First-principles data

When trigonal Ba1 C1 Cd2 Te1 (space group P3m1) is calculated with vdW-DF-C09, the volume is 25.2 Å³ per atom.

We ran GGA-PBEsol on monoclinic N3 Nb1 Ta2 (space group Cm) (+2% biaxial (001) strain at constant perpendicular cell length) and found that its mean distance to the nearest neighbour is 2.219 Å, its shortest distance from Ta to its first shell of neighbours is 2.208 Å and its longest distance from Ta to its first shell of neighbours is 2.264 Å.

We ran GFN1-xTB (tight binding) on hexagonal Mo2 Nb1 S8 W1 (space group P-6m2) (at 0.5 GPa) and found that its density of states within about 0.4 eV of the Fermi level is 0.250 states/eV per atom.

We ran MACE-MPA-0 (machine-learned potential) on monoclinic O3 Pd1 Pt3 Te1 (space group Pm) (remark: doubtful: it relaxed to a cell whose proportions differ from the given one's by over 8%) and found that its formation energy is -0.29 eV per atom.

When trigonal Al1 C1 Nb1 Ti1 (space group P-3m1) is calculated with SCAN, the density of states within about 0.4 eV of the Fermi level is 0.318 states/eV per atom.

We ran GGA-PBE on rock-salt silicon carbide (remark: without LO-TO splitting) and found that its highest zone-center phonon frequency is 403 cm⁻¹. As measured, SiC (3C (zinc blende), F-43m) has a highest zone-centre phonon of 797.5 cm⁻¹ (292 K, FTIR reflectance).

When rhombohedral Al1 Ga1 In2 S6 (space group R3) is calculated with RPBE, the volume is 21.1 Å³ per atom.

We ran PBE+U on monoclinic Co2 Mn1 O10 Sr5 (space group Cm) and found that its lattice constant a is 7.541 Å, its lattice constant b is 7.529 Å, its lattice constant c is 9.829 Å and its β of the conventional cell is 112.5 °.

When cadmium gallate spinel is calculated with PW91, the formation energy is -1.67 eV per atom. Experimentally, CdGa2O4 (Fd-3m) has a formation enthalpy of -324.1 kcal/mol (298 K).

When hexagonal Ga1 Ge1 (space group P6_3mc) (using the SnGe cell parameters) is calculated with GGA-PBEsol (remark: doubtful), the mean Fermi velocity is 4.359 10⁵ m/s.

When tetragonal In1 S4 Sb1 Tl2 (space group I-42m) is calculated with GGA-PBE, the lattice constant a is 7.873 Å, the lattice constant c is 7.802 Å, the density is 5.313 g/cm³ and the mean distance to the nearest neighbour is 2.689 Å.

We ran revTPSS on hexagonal Hf1 Os1 Si1 (space group P-62m) and found that its density of states within about 0.2 eV of the Fermi level is 0.429 states/eV per atom.

When a 2D form of carbon (C) (in-plane ε_xx = ε_yy = -0.5%) is calculated with r2SCAN meta-GGA, the energy relative to the unstrained cell is 1.782 meV/atom and the mean in-plane stress, positive in tension is -2.210 N/m.

When hexagonal Mo1 Se2 Te2 W1 (space group P-6m2) is calculated with revPBE, the computed smallest direct gap is 0.654 eV.

When zircon-type ScPO4 (space group I41/amd) is calculated with GGA-PBEsol, the formation energy is -3.03 eV per atom.

We ran GGA-PBE on rhombohedral Hf1 Li2 O6 W1 (space group R3) (uniaxial ε_[0001] = -4.5%, ε_⊥ = 0) and found that its computed smallest direct gap is 3.338 eV.